Ni3In2Se2 (R-3m), -1.5% biaxial strain in the (11-20) plane / r2SCAN / mean atomic volume 16.9 A^3/atom
V5Al (Cmmm, no. 65) / PET-MAD-S 1.6 (machine-learned potential) / formation energy -0.12 eV per atom
InGa2Al2As5 (R3m, no. 160) / PBEsol / average electron effective mass 0.04 m₀
CaHOF (R3m), +1.6% biaxial strain in the (0001) plane / WC / strain energy Es 2.600 meV/atom / average in-plane stress (σxx + σyy)/2 (tensile > 0) 1.972 GPa
Mn3HgSe2Te2 (P3m1, no. 156) / PBEsol (remark: not the ground state) / average DOS within approximately ±0.2 eV of the Fermi level 0.359 states/eV per atom / spin polarization near EF -69.57 % / largest atomic spin magnetic moment 4.395 μ_B
Ca3GeO (Imma, no. 74), +2.25% biaxial strain in the (001) plane, other dimensions held / PBEsol (remark: doubtful: the gap is so narrow that the bands may be crossed or inverted) / computed band gap 0.06 eV; vs measured: Ca3GeO (Imma): optical gap = 0.8 eV (from a Tauc plot for a direct gap, at room temperature, by diffuse reflectance, on a pressed powder)
AlBN2 (P-4m2, no. 115), at 5 GPa / B1WC / computed band gap 4.30 eV
GeSi3C4 (P-4m2, no. 115), +1.5% uniaxial strain along [001] / PBEsol / mean atomic volume 10.8 A^3/atom
CaFeO2 (P4/mmm), on the lattice of CaCuO2 / WC / computed band gap 0.00 eV
V2MoTe6 (C2/m, no. 12), -0.75% uniaxial strain along [010] / rVV10 / mean atomic volume 26.1 A^3/atom
SrPdP (P6_3/mmc, no. 194) / PBEsol / incompressibility 83 GPa
FeSi2 (P4_2/mnm, no. 136) / HSE06 / mean atomic volume 14.2 A^3/atom; vs measured: FeSi2 (P4/mmm): volume = 12.88 Å³/atom (diffraction)